revPBE0 gives two-layer pseudowollastonite (monocalcium silicate) (C2/c) (biaxially strained by +2% in the (001) plane) a theoretical band gap of 7.38 eV.

r2SCAN predicts that titanium(IV) oxide(B) has a volume of 11.9 Å³/atom. As measured, TiO2 (P42/mnm) has a volume of 10.41 Å³/atom (diffraction).

r2SCAN predicts that Ba2CaTa2O8 (R-3m) (remark: doubtful: two programs disagree under PBEsol) has a lattice constant c of 20.73 Å.

GW (G₀W₀@HSE06) predicts that rhombohedral Ga2Sc2AlN5 (R3m) (at p = 3 GPa) has a theoretical smallest direct gap of 2.788 eV.

SevenNet-l3i5+D3(BJ) (machine-learned potential) gives tetragonal PGaO2S (P4mm) a volume of 14.3 Å³/atom.

AK13 predicts that tetragonal BeHgSn2As4 (I-4) has a mean electron mass of 0.05 m_e.

PBEsol gives TlSbTeO6 (P312) a volume of 16.6 Å³/atom.

r2SCAN predicts that rhombohedral TiTa4 (R-3m) (biaxially strained by -2.4% in the (0001) plane) has a lowest optical phonon at the zone centre (negative if imaginary) of 93.12 cm⁻¹.

PET-MAD-S 1.6 (machine-learned potential) predicts that rhombohedral MgSrNF (R3m) (remark: without LO-TO splitting) has a top optical phonon of 453 cm-1.

r2SCAN gives trigonal GeSn2 (P3m1) (uniaxial [0001] strain of +1.5%) a density of states within about 0.4 eV of the Fermi level of 0.119 states/eV per atom, an energy relative to the unstrained cell of 1.801 meV/atom and a uniaxial stress, positive in tension of 1.287 GPa.

r²SCAN+D3(BJ) gives orthorhombic ZnBiI (Cmcm) (uniaxial [001] strain of +0.8%) an energy relative to the unstrained cell of 0.273 meV/atom and a uniaxial stress, positive in tension of 0.305 GPa.

HSE06 predicts that tetragonal Zr2VIn (P4/mmm) has an elastic Debye temperature of 270.1 K.